formula, space group, system, functional, result, experiment
ReBa2H7, Cm, "biaxial ε∥ = +0.8%, (001) plane", r²SCAN, cell parameter a 8.161 angstrom; length of lattice vector b 8.766 angstrom; lattice constant c 5.764 angstrom; density ρ 5.329 g/cm^3; nearest-neighbor distance averaged over all atoms 1.899 angstrom; shortest bond length from Re to its first coordination sphere 1.687 angstrom, -
TlCl2Br, Cm, -, HSE06+D3, cell parameter a 6.763 angstrom; length of lattice vector b 11.59 angstrom; lattice constant c 6.665 angstrom; density ρ 4.771 g/cm^3; nearest-neighbor distance averaged over all atoms 2.631 angstrom; conventional-cell β 108.8 °, -
wadsleyite (Mg2SiO4), Imma, -, HSE, cell parameter a 5.698 angstrom; length of lattice vector b 11.43 angstrom; lattice constant c 8.258 angstrom; density ρ 3.474 g/cm^3; nearest-neighbor distance averaged over all atoms 1.779 angstrom, "a = 5.689, b = 11.483, c = 8.253 Å (diffraction, on the paper's own axes), density 3.474 g/cm³ (wadsleyite (beta), anhydrous)"
Al2In2PAs3, P-4m2, "biaxial ε∥ = -1%, (110) plane", HSE, cell parameter a 4.128 angstrom; lattice constant c 11.57 angstrom; density ρ 4.542 g/cm^3; nearest-neighbor distance averaged over all atoms 2.494 angstrom; shortest bond length from P to its first coordination sphere 2.539 angstrom; longest center-to-vertex distance in the P coordination polyhedron 2.539 angstrom, -
Sc2SbBi, P6_3/mmc, -, r²SCAN, cell parameter a 4.210 angstrom; lattice constant c 13.82 angstrom; density ρ 6.588 g/cm^3; nearest-neighbor distance averaged over all atoms 2.961 angstrom; shortest bond length from Sb to its first coordination sphere 2.940 angstrom; longest center-to-vertex distance in the Sb coordination polyhedron 2.940 angstrom, -
cinnabar (mercury sulfide), P3_221, -, rVV10, cell parameter a 4.250 angstrom; lattice constant c 9.700 angstrom; density ρ 7.640 g/cm^3; nearest-neighbor distance averaged over all atoms 2.442 angstrom, "a = 4.15, c = 9.51 Å (cinnabar), density 8.1 g/cm³ (cinnabar)"
Au4Sc, I4/m, -, r²SCAN, cell parameter a 6.613 angstrom; lattice constant c 4.050 angstrom; density ρ 15.62 g/cm^3; nearest-neighbor distance averaged over all atoms 2.888 angstrom; average nearest-neighbor distance around Sc (CN = 12) 2.919 angstrom, -
hcp ruthenium, -, +1.5% strain applied along the [11-20] axis, r²SCAN, cell parameter a 2.704 angstrom; lattice constant c 4.254 angstrom; density ρ 12.34 g/cm^3; nearest-neighbor distance averaged over all atoms 2.638 angstrom; shortest bond length from Ru to its first coordination sphere 2.638 angstrom; longest center-to-vertex distance in the Ru coordination polyhedron 2.742 angstrom, "unstrained Ru (hcp, P63/mmc): a = 2.704, c = 4.282 Å (298 K), density 12.3 g/cm³ (300 K)"
Sr2Li2CoO2S2, I4/mmm, -, GGA-PBEsol, cell parameter a 3.813 angstrom; lattice constant c 19.07 angstrom; density ρ 4.124 g/cm^3; nearest-neighbor distance averaged over all atoms 2.278 angstrom; shortest bond length from O to its first coordination sphere 1.906 angstrom; longest center-to-vertex distance in the O coordination polyhedron 1.906 angstrom, -
AuYBa2O6, Fm-3m, -, r²SCAN, cell parameter a 8.388 angstrom; density ρ 7.389 g/cm^3; nearest-neighbor distance averaged over all atoms 2.210 angstrom, -
TaTiLaO6, P-31c, "biaxial ε∥ = +0.5%, (0001) plane", r²SCAN, cell parameter a 5.243 angstrom; lattice constant c 10.27 angstrom; density ρ 6.297 g/cm^3; nearest-neighbor distance averaged over all atoms 2.023 angstrom; shortest bond length from O to its first coordination sphere 1.966 angstrom; longest center-to-vertex distance in the O coordination polyhedron 1.985 angstrom, -
CaCuTeF, P4/nmm, -, r²SCAN, cell parameter a 4.064 angstrom; lattice constant c 9.116 angstrom; density ρ 5.520 g/cm^3; nearest-neighbor distance averaged over all atoms 2.513 angstrom, -
Al3GaBAs5, R3m, "biaxial ε∥ = -0.75%, (0001) plane", HSE, cell parameter a 3.868 angstrom; lattice constant c 48.33 angstrom; density ρ 4.264 g/cm^3; nearest-neighbor distance averaged over all atoms 2.332 angstrom; shortest bond length from As to its first coordination sphere 2.074 angstrom; longest center-to-vertex distance in the As coordination polyhedron 2.469 angstrom, -
HgCd2S2Te, Imm2, "biaxial ε∥ = -1.5%, (010) plane", HSE, cell parameter a 4.269 angstrom; length of lattice vector b 13.16 angstrom; lattice constant c 6.000 angstrom; density ρ 6.079 g/cm^3; nearest-neighbor distance averaged over all atoms 2.588 angstrom; shortest bond length from Hg to its first coordination sphere 2.576 angstrom, -
RuNiGaAl, Pmmm, -, r²SCAN, cell parameter a 3.029 angstrom; length of lattice vector b 4.070 angstrom; lattice constant c 4.092 angstrom; density ρ 8.441 g/cm^3; nearest-neighbor distance averaged over all atoms 2.537 angstrom, -
NiNbB, P-62m, -, GGA-PBEsol, cell parameter a 5.859 angstrom; lattice constant c 3.281 angstrom; density ρ 8.295 g/cm^3; nearest-neighbor distance averaged over all atoms 2.274 angstrom, -
potassium lanthanum sulfide (KLaS2), R-3m, +1.5% strain applied along the [1-100] axis, r²SCAN, cell parameter a 4.336 angstrom; lattice constant c 21.85 angstrom; density ρ 3.422 g/cm^3; nearest-neighbor distance averaged over all atoms 3.003 angstrom; shortest bond length from S to its first coordination sphere 2.917 angstrom; longest center-to-vertex distance in the S coordination polyhedron 3.282 angstrom, "unstrained KLaS2 (R-3m): a = 4.265, c = 21.929 Å (300 K, diffraction)"
ScPdZn, Cmcm, -, r²SCAN, cell parameter a 4.280 angstrom; length of lattice vector b 9.109 angstrom; lattice constant c 5.247 angstrom; density ρ 7.039 g/cm^3; nearest-neighbor distance averaged over all atoms 2.682 angstrom, "a = 4.295, b = 9.077, c = 5.279 Å (single crystal, single-crystal X-ray diffraction, on the paper's own axes)"
Be4CdS2Se3, Imm2, -, r²SCAN, cell parameter a 3.657 angstrom; length of lattice vector b 3.657 angstrom; lattice constant c 26.87 angstrom; density ρ 4.155 g/cm^3; nearest-neighbor distance averaged over all atoms 2.232 angstrom, -
Sn2Au, Pnnm, "biaxial ε∥ = +4.5%, (010) plane", r²SCAN, cell parameter a 5.688 angstrom; length of lattice vector b 6.553 angstrom; lattice constant c 4.186 angstrom; density ρ 9.247 g/cm^3; nearest-neighbor distance averaged over all atoms 2.753 angstrom; shortest bond length from Au to its first coordination sphere 2.753 angstrom, "unstrained Sn2Au (Pbca): density 10.168 g/cm³ (296.9 K, specific gravity of alloy at this composition)"
Al2GaZr, I4/mmm, -, r²SCAN, cell parameter a 3.911 angstrom; lattice constant c 9.127 angstrom; density ρ 5.112 g/cm^3; nearest-neighbor distance averaged over all atoms 2.766 angstrom; shortest bond length from Ga to its first coordination sphere 2.766 angstrom; longest center-to-vertex distance in the Ga coordination polyhedron 3.005 angstrom, -
indium monosulfide (InS), R-3m, "biaxial ε∥ = -3%, (0001) plane", r2SCAN+D3(BJ), cell parameter a 3.759 angstrom; lattice constant c 24.94 angstrom; density ρ 4.795 g/cm^3; nearest-neighbor distance averaged over all atoms 2.496 angstrom; shortest bond length from In to its first coordination sphere 2.496 angstrom; longest center-to-vertex distance in the In coordination polyhedron 2.786 angstrom, unstrained InS (Pnnm): density 5.18 g/cm³
Cu4PdSb, F-43m, external pressure of 8 GPa, r²SCAN, cell parameter a 6.800 angstrom; density ρ 10.19 g/cm^3; nearest-neighbor distance averaged over all atoms 2.537 angstrom; shortest bond length from Cu to its first coordination sphere 2.395 angstrom; longest center-to-vertex distance in the Cu coordination polyhedron 2.413 angstrom; ΔV/V -4.958 %, -
AuPdTi6, Pm-3, -, r²SCAN, cell parameter a 5.068 angstrom; density ρ 7.533 g/cm^3; nearest-neighbor distance averaged over all atoms 2.595 angstrom, -
Ag4ScY, C2/m, "biaxial ε∥ = +1.5%, (010) plane", r²SCAN, cell parameter a 9.875 angstrom; length of lattice vector b 3.559 angstrom; lattice constant c 7.394 angstrom; density ρ 7.769 g/cm^3; nearest-neighbor distance averaged over all atoms 2.935 angstrom; shortest bond length from Y to its first coordination sphere 3.050 angstrom, -
AgPtSrGe2, F222, -, r²SCAN, cell parameter a 6.295 angstrom; length of lattice vector b 6.321 angstrom; lattice constant c 10.34 angstrom; density ρ 8.652 g/cm^3; nearest-neighbor distance averaged over all atoms 2.740 angstrom; average nearest-neighbor distance around Pt (CN = 4) 2.581 angstrom, -
Al5InAs6, P-31m, -, r²SCAN, cell parameter a 6.588 angstrom; lattice constant c 6.067 angstrom; density ρ 5.092 g/cm^3; nearest-neighbor distance averaged over all atoms 2.639 angstrom; shortest bond length from Al to its first coordination sphere 2.609 angstrom; longest center-to-vertex distance in the Al coordination polyhedron 2.701 angstrom, -
Ni2LaCaSi4, Amm2, "biaxial ε∥ = +2%, (100) plane", r²SCAN, cell parameter a 3.961 angstrom; length of lattice vector b 4.241 angstrom; lattice constant c 17.02 angstrom; density ρ 4.748 g/cm^3; nearest-neighbor distance averaged over all atoms 2.527 angstrom; shortest bond length from Si to its first coordination sphere 2.296 angstrom, -
Al2Ni4ZrSc, P-6m2, -, r²SCAN, cell parameter a 4.061 angstrom; lattice constant c 8.074 angstrom; density ρ 6.118 g/cm^3; nearest-neighbor distance averaged over all atoms 2.497 angstrom, -
CoMgGe, P4/nmm, "biaxial ε∥ = +0.75%, (001) plane", r²SCAN, cell parameter a 3.885 angstrom; lattice constant c 6.077 angstrom; density ρ 5.643 g/cm^3; nearest-neighbor distance averaged over all atoms 2.494 angstrom; shortest bond length from Co to its first coordination sphere 2.373 angstrom; longest center-to-vertex distance in the Co coordination polyhedron 2.373 angstrom, "unstrained CoMgGe (P4/nmm): a = 3.896, c = 6.193 Å (X-ray diffraction)"
ZrTl2Br6, C2/m, -, HSE, cell parameter a 13.18 angstrom; length of lattice vector b 7.594 angstrom; lattice constant c 7.805 angstrom; density ρ 5.091 g/cm^3; nearest-neighbor distance averaged over all atoms 2.806 angstrom; conventional-cell β 125.1 °, -
RhLiNa2H6, P-3m1, "biaxial ε∥ = +1.6%, (0001) plane", HSE, cell parameter a 5.288 angstrom; lattice constant c 4.974 angstrom; density ρ 2.232 g/cm^3; nearest-neighbor distance averaged over all atoms 1.838 angstrom; shortest bond length from Na to its first coordination sphere 2.383 angstrom; longest center-to-vertex distance in the Na coordination polyhedron 2.670 angstrom, -